α-calcium difluoride; LDA; volume: 13 Å³ per atom; vs expt.: volume 13.59 Å³/atom (298 K, diffraction)
2H-stannic sulfide (space group P-3m1, no. 164), -2.25% [1-100] uniaxial strain, lateral dimensions fixed; PBE+D3(BJ); mean distance to the nearest neighbour: 2.554 Å; shortest distance from Sn to its first shell of neighbours: 2.554 Å; longest distance from Sn to its first shell of neighbours: 2.578 Å
molybdenum; PET-MAD-S 1.6 (machine-learned potential); volume: 16 Å³ per atom; vs expt.: volume 15.59 Å³/atom (diffraction)
O3-NaRhO2 (space group R-3m), +1% biaxial strain in the (0001) plane; PET-MAD-S 1.6 (machine-learned potential); volume: 11 Å³ per atom; vs expt.: unstrained NaRhO2 (R-3m): volume 10.75 Å³/atom (diffraction)